{"formula": "Ba2BiInS5", "sg": "Cmc2_1", "xc": "PBEsol", "unit cell dimension a [angstrom]": 4.145, "lattice parameter b [angstrom]": 18.183, "lattice parameter c [angstrom]": 12.670, "lab value": "a = 4.253, b = 18.252, c = 12.685 Å (293 K, diffraction, on the paper's own axes)"}